In experiments on unstrained SiO2 (P42/mnm), the optical gap is 8.75 eV (single crystal, 290 K, optical absorption threshold). HSE06 gives monoclinic SiO₂ (Cc) (sheared by +1.5% between the [010] and [001] axes) a theoretical smallest direct gap of 7.418 eV, an energy relative to the unstrained cell of 0.323 meV/atom and a shear stress of 0.400 GPa.
HSE06 gives MgLaAgPb2 (I-4m2) a formation energy of -0.38 eV per atom.
MACE-MPA-0 (machine-learned potential) predicts that orthorhombic Tl₂Ag₂SeS (Pmma) has a volume of 25.5 Å³ per atom.
PET-OMat-S (machine-learned potential) gives rhombohedral Be₂Cd₃Se₃Te₂ (R3m) a volume of 26.9 Å³ per atom.
rVV10 predicts that rhombohedral CBrN (R3m) has a lowest optical phonon at the zone centre (negative if imaginary) of 137.5 cm⁻¹.
PBEsol predicts that SrLaAgSe3 (C2/m) (+1.5% biaxial strain in the (010) plane) has a theoretical band gap of 0.78 eV.
SOGGA predicts that hexagonal HfSe (P6₃/mmc) has a volume of 18.4 Å³ per atom.
HSE06 gives orthorhombic Li₂MgI₄ (Cmmm) a volume of 30.8 Å³ per atom.
HSE06+D3 predicts that FeO4 (I-42m) has a volume of 15.6 Å³ per atom.
r2SCAN+rVV10 predicts that SrGe2I6 (C2/m) (+2% biaxial strain in the (001) plane, other dimensions held) has a mean distance to the nearest neighbour of 3.043 Å, a shortest distance from I to its first shell of neighbours of 2.972 Å and a longest distance from I to its first shell of neighbours of 3.299 Å.
PBEsol gives tetragonal NiAu₈ (I4/mmm) (uniaxial strain ε = -1% along [100]) a density of states within about 0.2 eV of the Fermi level of 0.385 states/eV per atom, an energy relative to the unstrained cell of 0.378 meV/atom and a uniaxial stress, positive in tension of -0.685 GPa.
r²SCAN gives Ta2C (Pnma) a density of states within about 0.4 eV of the Fermi level of 0.223 states/eV per atom.
LDA gives orthorhombic IrF₄ (Fdd2) a theoretical band gap of 0.00 eV.
r²SCAN predicts that Hg2CuTi-type Mn₂CoGe (uniaxial strain ε = +3.6% along [110]) has a density of states within about 0.2 eV of the Fermi level of 0.707 states/eV per atom, a mean Fermi velocity of 3.310 10⁵ m/s, a spin polarisation near the Fermi level of -30.04 % and a largest spin moment on one atom of 3.125 μB.
MACE-MPA-0 (machine-learned potential) gives tetragonal Ag₂CoAl₃ (P4/mmm) a volume of 14.7 Å³ per atom.
rev-vdW-DF2 gives SnNS3 (R-3) (-3.6% uniaxial strain along [11-20]) a theoretical band gap of 0.00 eV.
HSE06+D3 gives tetragonal RuO₄ (I4̄2m) a volume of 16.7 Å³ per atom.
rev-vdW-DF2 predicts that monoclinic LuGaCl₆ (C2) (remark: doubtful) has a hole mass (harmonic mean over directions) of 1.752 m_e.
PET-OMat-S (machine-learned potential) gives tetragonal Mg₂InBi₅ (I4/mmm) (remark: doubtful: it relaxed to a cell whose proportions differ from the given one's by over 8%) an elastic constant C44 of 5.48 GPa, a Poisson's ratio (Hill average) of 0.453, a longitudinal speed of sound in a polycrystal of 2.391 km/s, a transverse speed of sound in a polycrystal of 0.702 km/s and an elastic Debye temperature of 77.22 K.
r²SCAN predicts that CsCoS2 (Immm) (-1.5% biaxial strain in the (100) plane) has a density of states within about 0.2 eV of the Fermi level of 0.392 states/eV per atom, a spin polarisation near the Fermi level of 54.98 %, a largest spin moment on one atom of 2.456 μB, an energy relative to the unstrained cell of 1.222 meV/atom and a mean in-plane stress, positive in tension of -0.454 GPa.
r²SCAN gives hexagonal V₂MoTiN₄ (P6̄m2) a volume of 9.2 Å³ per atom.
MACE-MPA-0 (machine-learned potential) gives ScRu2 (Fd-3m) a bulk modulus of 201 GPa.
PET-OMat-S (machine-learned potential) gives tetragonal Mg₃SnSe₄ (I4̄2m) a volume of 29.7 Å³ per atom.
HSE06 predicts that hexagonal Hf₂InO (P6₃/mmc) (remark: doubtful: it includes the strain energy of another functional's geometry) has a formation energy of -1.27 eV per atom.
r2SCAN+D3(BJ) gives trigonal ordered CrS₁.₅Se₀.₅ (P3m1) (+1% (0001) biaxial strain) a volume of 17.1 Å³ per atom.
PBEsol predicts that rhombohedral In₂Al₂P₃Sb (R3m) has a formation energy of -0.23 eV per atom.
HSE06 gives orthorhombic CsNaMgCdBi₂ (Pmm2) a formation energy of -0.45 eV per atom.
TM gives tetragonal BaSrAu₂S₂Cl₂ (P4mm) a mean electron effective mass of 0.31 electron masses.
HSE06 predicts that tetragonal ZrNi₄Zn₂Ge (P4/mmm) has a volume of 13.0 Å³ per atom.
LDA predicts that cubic Cs₂AgBiBr₆ (Fm3̄m) (under 1.5 GPa) has a hole mass (harmonic mean over directions) of 0.286 m_e.
r²SCAN predicts that rhombohedral Cd₅Zn₂Se₃Te₄ (R3m) has a hole mass (harmonic mean over directions) of 0.297 m_e.
Stillinger-Weber (force field) predicts that rhombohedral Cd₂Hg₂STe₃ (R3m) has a volume of 31.4 Å³ per atom.